{"formula": "GaGeMn", "sg": "P4/nmm", "xc": "PET-OMat-S (machine-learned potential)", "remark": "without LO-TO splitting", "highest phonon wavenumber at q = 0 (without LO–TO splitting) [cm⁻¹]": 261}
{"formula": "H6Li2O6Pt", "sg": "P-3", "xc": "GW (G0W0 from HSE06)", "calculated bandgap [eV]": 6.12}
{"formula": "CoRu2", "sg": "P-62m", "xc": "DFT (PBEsol)", "phonon-limited in-plane resistivity ρab at 300 K [μΩ cm]": 31.37, "300 K lattice-scattering resistivity along c [μΩ cm]": 17.80, "electron-phonon coupling strength λ": 0.568, "mean free path of electrons at 300 K [nm]": 3.787}
{"formula": "MoWO6", "sg": "P4/n", "xc": "MS0", "V/N [A^3/atom]": 13.7}
{"formula": "wurtzite GaP", "case": "+1.5% isotropic strain within the (11-20) plane", "xc": "DFT (PBEsol)", "remark": "without LO-TO splitting", "highest phonon wavenumber at q = 0 (without LO–TO splitting) [cm⁻¹]": 353, "measured": "unstrained GaP (F-43m): highest zone-centre phonon 364.2 cm⁻¹ (far-infrared ellipsometry)"}
{"formula": "ordered CuAl0.5Ga0.5Se2", "sg": "I-4", "xc": "r2SCAN meta-GGA", "remark": "without LO-TO splitting", "highest phonon wavenumber at q = 0 (without LO–TO splitting) [cm⁻¹]": 348}
{"formula": "Pt2ScZn", "sg": "P4/mmm", "xc": "PET-OMAD-S (machine-learned potential)", "isotropic shear modulus μ (Hill approximation) [GPa]": 45.79, "isotropic Young's modulus in the Voigt–Reuss–Hill (VRH) scheme [GPa]": 125.2, "c11 [GPa]": 184.3, "c12 [GPa]": 167.5, "c13 [GPa]": 104.0, "c33 [GPa]": 303.9}
{"formula": "AuGaZr", "sg": "P-6m2", "xc": "rev-vdW-DF2", "DOS near EF (about ±0.4 eV) [states/eV per atom]": 0.425}
{"formula": "Pb2Sn2S3Te", "sg": "Pmmm", "xc": "mBEEF", "ΔEf [eV per atom]": -0.37}
{"formula": "TeO2", "sg": "Fdd2", "xc": "DFT (PBEsol)", "remark": "doubtful: it relaxed to a cell whose proportions differ from the given one's by over 8%; without LO-TO splitting", "highest phonon wavenumber at q = 0 (without LO–TO splitting) [cm⁻¹]": 702, "measured": "TeO2 (P43212): highest zone-centre phonon 786 cm⁻¹ (single crystal, 85 K, Raman scattering)"}
{"formula": "C4V3Zr", "sg": "Pm-3m", "xc": "DFT (PBEsol)", "mass density [g/cm³]": 6.197, "⟨dNN⟩ [Å]": 2.139, "lattice parameter along the a axis [Å]": 4.278, "mean distance d_avg of the 6 nearest atoms from the V site [Å]": 2.139}
{"formula": "In2Ga3P2As3", "sg": "Imm2", "case": "-1% biaxial strain in the (001) plane", "xc": "PET-MAD-S 1.6 (machine-learned potential)", "V/N [A^3/atom]": 23.7}
{"formula": "ordered In0.5Al0.25Ga0.25P0.5Sb0.5", "sg": "Cm", "case": "-2.4% isotropic strain within the (010) plane", "xc": "HSE06 hybrid DFT", "V/N [A^3/atom]": 26.3}
{"formula": "HgNi4Sb", "sg": "C2/m", "xc": "DFT-LDA", "DOS near EF (about ±0.2 eV) [states/eV per atom]": 0.712}
{"formula": "Au2Cs3I", "sg": "Immm", "xc": "r2SCAN meta-GGA", "calculated direct gap Eg,dir [eV]": 3.112}
{"formula": "ordered MgS0.5Se0.25Te0.25", "sg": "Amm2", "xc": "r2SCAN meta-GGA", "hole eff. mass (directional harmonic avg.) [mₑ]": 0.548}